crystal  space group  system  method  remark  result  expt.
Ti2TaZrN4  I4/mmm  on the lattice of Ti2TaNbN4  r²SCAN  -  intrinsic resistivity at 300 K 26 μΩ·cm  -
AgTeF6  Fm-3m  +2.4% biaxial strain in the (111) plane  HISS  -  cell volume per atom 21 A^3/atom  -
AgAl3As2Se2  P-4m2  -  PBEsol0  -  theoretical VBM–CBM gap 2.6 eV  -
Sr2CaTe3  P-3m1  -  r²SCAN  -  enthalpy of formation -2.0 eV atom⁻¹  -
La2Co4Sb3As  Amm2  -  SevenNet-0 (machine-learned potential)  -  cell volume per atom 20 A^3/atom  -
KAuS2  P4/mbm  -  SevenNet-0 (machine-learned potential)  -  cell volume per atom 26 A^3/atom  -
NbTaAl2  Cmmm  -  SCAN  -  theoretical VBM–CBM gap 0.0 eV  -
B2 titanium aluminide  -  -  SevenNet-l3i5 (machine-learned potential)  without LO-TO splitting  highest phonon wavenumber at q = 0 (without LO–TO splitting) 347 1/cm  -
LaOH  F-43m  -  r²SCAN  -  cell volume per atom 15 A^3/atom  -
Au2InSn3  P-4m2  -  LDA  -  cell volume per atom 24 A^3/atom  -
kotulskite (PdTe)  P63/mmc  -0.5% biaxial strain in the (0001) plane  r²SCAN  -  cell volume per atom 22 A^3/atom  unstrained PdTe (P63/mmc): volume 21.17 Å³/atom (diffraction)
GeSi5C2  Pmm2  +3.6% uniaxial strain along [100]  HISS  doubtful  theoretical VBM–CBM gap 0.4 eV  -
magnesium orthogermanate (Mg2GeO4)  Imma  on the lattice of Mg2SiO4  optB86b-vdW  -  theoretical VBM–CBM gap 3.6 eV  Mg2GeO4 (spinel, Fd-3m): optical gap 5.1 eV (film, spectroscopic ellipsometry)
NbMo4Pt2Ru  P-4m2  -  MACE-MPA-0 (machine-learned potential)  -  enthalpy of formation -0.2 eV atom⁻¹  -
CaNi4O8  R-3m  -  HSE06  -  net magnetic moment μ 0.2 μ_B/atom  -
Pb5SnSe3Te3  P3m1  -  GFN1-xTB (tight binding)  -  incompressibility 98 GPa  -
Sc2GaAl2N5  R-3m  -  r²SCAN  without LO-TO splitting  highest phonon wavenumber at q = 0 (without LO–TO splitting) 765 1/cm  -
CaMgYZn  P4mm  -  SOGGA  -  enthalpy of formation -0.2 eV atom⁻¹  -
SrInSnH  P3m1  -  MGGAC  -  hole effective mass mh* harmonically averaged over directions 0.131 m0  -
MgSc2Ir  Fm-3m  -  r²SCAN  -  cell volume per atom 19 A^3/atom  -
WIrTiAl  F-43m  -  PBEsol+DMFT  -  largest lasting magnetic moment of any d shell in the paramagnetic regime 0.526 μ_B; max. instantaneous d moment 1.709 μ_B; quasiparticle mass enhancement 1.289  -
Mg3ZnO4  I-42m  -  SevenNet-0 (machine-learned potential)  -  enthalpy of formation -2.3 eV atom⁻¹  -
In4PAs2Sb  R3m  -  HSE06+D3(BJ)  -  theoretical VBM–CBM gap 0.0 eV  -
CoPt3  C2/m  +3.6% biaxial strain in the (001) plane, other dimensions held  PBEsol  without LO-TO splitting  highest phonon wavenumber at q = 0 (without LO–TO splitting) 180 1/cm  -